PBE+D3(BJ) gives Janus SnSSe ((0001) in-plane biaxial strain of +1.2%) a lattice parameter a of 3.800 Å, a c of 5.834 Å, a crystal density of 5.230 g/cm³, an avg. NN distance r_NN of 2.656 Å, a shortest bond length from Sn to its first coordination sphere of 2.629 Å and a largest Sn–ligand distance in the first coordination shell of 2.711 Å. GGA-PBE gives ordered InAl₀.₅Ga₀.₅MgO₄ (Pm) (uniaxial [001] strain of +3%) a lattice parameter a of 5.774 Å, a unit-cell edge length b of 3.316 Å, a c of 8.972 Å, a crystal density of 4.997 g/cm³, an avg. NN distance r_NN of 1.990 Å and a shortest bond length from In to its first coordination sphere of 2.208 Å. GGA-PBE predicts that ordered Si₀.₅Ge₀.₅ (Pm) ((001) in-plane biaxial strain of +1%) has a lattice parameter a of 6.924 Å, a unit-cell edge length b of 4.002 Å, a c of 12.95 Å, a crystal density of 3.727 g/cm³, an avg. NN distance r_NN of 2.419 Å and a shortest bond length from Si to its first coordination sphere of 2.372 Å. r²SCAN gives GeSc₂SeTe₃ (Imm2) (at 0.5 gigapascals) a lattice parameter a of 5.763 Å, a unit-cell edge length b of 5.797 Å, a c of 11.61 Å, a crystal density of 5.346 g/cm³, an avg. NN distance r_NN of 2.809 Å and a shortest bond length from Se to its first coordination sphere of 2.678 Å. Experimentally, BaGa2As2 (P21/c) has a = 7.495 Å (single crystal, single-crystal X-ray diffraction, on the paper's own axes). Experimentally, BaGa2As2 (phase not stated) at ambient pressure has a density of 5.53 g/cm³ (200 K, calculated from X-ray cell). GGA-PBEsol gives BaGa₂As₂ (P2₁/c) (at 4.5 gigapascals) a lattice parameter a of 7.216 Å, a unit-cell edge length b of 9.437 Å, a c of 7.500 Å, a crystal density of 6.135 g/cm³, an avg. NN distance r_NN of 2.616 Å and a shortest bond length from As to its first coordination sphere of 2.475 Å. GGA-PBEsol gives Mg2SnSiN4 (I-4) a lattice parameter a of 4.711 Å, a c of 8.798 Å, a crystal density of 4.277 g/cm³, an avg. NN distance r_NN of 1.885 Å, a shortest bond length from N to its first coordination sphere of 1.765 Å and a largest N–ligand distance in the first coordination shell of 1.765 Å. GGA-PBE predicts that ScBiFe₂O₆ (R3) has a lattice parameter a of 5.414 Å, a c of 14.09 Å, a crystal density of 6.431 g/cm³ and an avg. NN distance r_NN of 2.016 Å. Experimentally, unstrained AlN (wurtzite, P63mc) has a = 3.111, c = 4.978 Å (bulk macrocrystals) and a density of 3.3 g/cm³ (298 K). GGA-PBEsol gives aluminium nitride (AlN) (uniaxial [112̄0] strain of -0.75%) a lattice parameter a of 3.113 Å, a c of 4.991 Å, a crystal density of 3.265 g/cm³, an avg. NN distance r_NN of 1.888 Å, a shortest bond length from Al to its first coordination sphere of 1.888 Å and a largest Al–ligand distance in the first coordination shell of 1.903 Å.